DFT results

intermetallic Fe4Pt3Pd (Cmmm, #65), biaxial ε∥ = +1%, (010) plane
functional: DFT (PBE)
net magnetic moment μ: 1.6 μB per atom

Mg5ZnO6 (P31m), +2.25% shear strain between [11-20] and [0001]
functional: DFT (PBEsol)
hole effective mass (harmonic mean over directions): 1.032 m_0

intermetallic Ti4CoAl7 (Imm2, #44)
functional: AM05
theoretical energy band gap: 0.0 eV

WO3 (P-421m)
functional: DFT-LDA
theoretical energy band gap: 0.8 eV
measured: WO3 (phase not stated): band gap = 2.8 eV (indirect, approximate)

CdSc2O4 (Fd-3m)
functional: SevenNet-0 (machine-learned potential)
min. optical phonon freq. at Γ (imag. as negative): 113.6 1/cm

InGaAl2O6 (R3), +1.6% biaxial strain in the (0001) plane
functional: DFT (PBE)
cell volume per atom: 10 Å³/atom

intermetallic Pt2In3Ga (P-4m2, #115), +2% strain along the [100] axis, no transverse cell relaxation
functional: DFT (PBE)
avg. NN distance rNN: 2.749 angstrom
shortest bond length from Pt to its first coordination sphere: 2.712 angstrom
longest Pt bond length in the first coordination shell: 2.832 angstrom

strontium magnesium hydride SrMgH4 (Cmc2_1, #36)
functional: DFT (PBE)
density: 2.555 g/cc
avg. NN distance rNN: 2.011 angstrom
lattice parameter a: 3.958 angstrom
cell length b: 13.57 angstrom
lattice constant c: 5.615 angstrom
mean first-shell distance ⟨R⟩ for the H site: 1.959 angstrom
measured: a = 3.966, b = 13.685, c = 5.575 Å (295 K, neutron powder diffraction, on the paper's own axes)

thallium strontium lead iodide Tl2SrPbI6 (C2/m, #12), biaxial ε∥ = -4.5%, (001) plane
functional: PET-MAD-S 1.6 (machine-learned potential)
elastic strain energy: 16.94 meV atom⁻¹
average in-plane normal stress (+ tensile, − compressive): -1.498 GPa

intermetallic Ag2CuSn (P2_1/m, #11)
functional: DFT-LDA
cell volume per atom: 16 Å³/atom

titania (P3_221, #154)
functional: DFT (PBE)
density: 2.193 g/cc
avg. NN distance rNN: 1.822 angstrom
lattice parameter a: 5.756 angstrom
lattice constant c: 6.324 angstrom
mean distance d_avg of the 4 nearest atoms from the Ti site: 1.822 angstrom
measured: TiO2 (tetragonal): density = 4.24 g/cm³ (X-ray)

intermetallic MnFe2Ni3 (C2/m, #12), biaxial ε∥ = -1%, (100) plane
functional: BLYP
net magnetic moment μ: 1.5 μB per atom